In experiments on SiF4 (I-43m) at ambient pressure, the volume is 15.83 Å³/atom (diffraction).
Q: What does rVV10 give for SiF4 (I-43m) (at 2 GPa)?
A: The V/N is 13.5 Å^3/atom.

Task: estimate the TASK result for layered hexagonal MgMoN$_2$ (+2% (0001) biaxial strain).
Answer: calculated minimum direct band gap 1.800 eV

Q: What does PBEsol give for AlB$_2$PAs$_2$ (Imm2)?
A: The polycrystalline P-wave velocity is 7.467 km/s, the S-wave velocity of the polycrystalline material is 4.505 km/s and the θ$_D$ from elastic constants is 592.5 K.

Q: What does SevenNet-l3i5 (machine-learned potential) give for W$_4$Cr (I4/m)?
A: The E$_f$ is 0.02 eV atom⁻¹.

Task: estimate the LDA result for Ag$_2$CuAsTe$_4$ (I$\bar{4}$) (-1% (110) biaxial strain).
Answer: electronic density of states near the Fermi level (within about 0.2 eV) 0.351 states/eV per atom, strain-induced change in total energy 1.194 meV per atom and average in-plane stress (σ$_{xx}$ + σ$_{yy}$)/2 (tensile > 0) -0.710 GPa

Q: What does HSE06 give for Mg2ZrPt3 (P4/mmm) (remark: without LO-TO splitting)?
A: The highest Γ-point phonon frequency is 320 cm^-1.

In the lab, unstrained HfO2 (monoclinic, P21/c) shows a band gap of 5.7 eV.
Task: estimate the HSE06 result for monoclinic hafnium(IV) oxide (P2$_1$/c) (-3.6% [100] uniaxial strain, lateral dimensions fixed).
Answer: calculated VBM–CBM gap 5.68 eV

Task: estimate the PBEsol result for NaRhTe2 (R-3m) (remark: doubtful: the gap is so narrow that the bands may be inverted).
Answer: average electron effective mass 0.18 m0

Task: estimate the r2SCAN result for Cs$_6$AgAuO$_2$ (P$\bar{6}$m2).
Answer: V/N 39.1 Å^3/atom

Q: What does PBEsol give for TiCo$_3$ (R$\bar{3}$m)?
A: The electronic density of states near the Fermi level (within about 0.4 eV) is 1.387 states/eV per atom, the spin polarisation of the electronic states near the Fermi level is -11.49 % and the largest local magnetic moment (spin contribution) is 0.211 μB.

Task: estimate the HSE06 result for Ba$_2$Cu$_2$In (Immm) (at the lattice parameters of Ba$_2$Ag$_2$In).
Answer: calculated VBM–CBM gap 0.00 eV

Q: What does r2SCAN give for TaNi (P4/nmm) (-0.75% (001) biaxial strain)?
A: The out-of-plane strain normal to (001) is 0.821 %.

Q: What does revTPSS give for CaPd2As2P2 (Immm)?
A: The electronic density of states near the Fermi level (within about 0.4 eV) is 0.252 states/eV per atom.

Q: What does vdW-DF-cx give for As$_2$SSe$_2$ (R$\bar{3}$m) (+1.5% (0001) biaxial strain)?
A: The lowest optical phonon frequency at Γ (imaginary shown as negative) is 62.49 cm^-1.

Task: estimate the PBEsol result for Cd$_2$HgBeS$_4$ (R3m).
Answer: D$_{calc}$ 5.285 g cm⁻³, mean nearest-neighbor separation 2.357 angstrom, length of lattice vector a 3.941 angstrom, lattice parameter c 39.43 angstrom and ⟨d⟩ from the Be site to its 4 NNs 2.268 angstrom

Q: What does PET-OMAD-S (machine-learned potential) give for TiAu$_4$Zn$_3$ (P4/mmm)?
A: The E$_f$ is -0.28 eV atom⁻¹.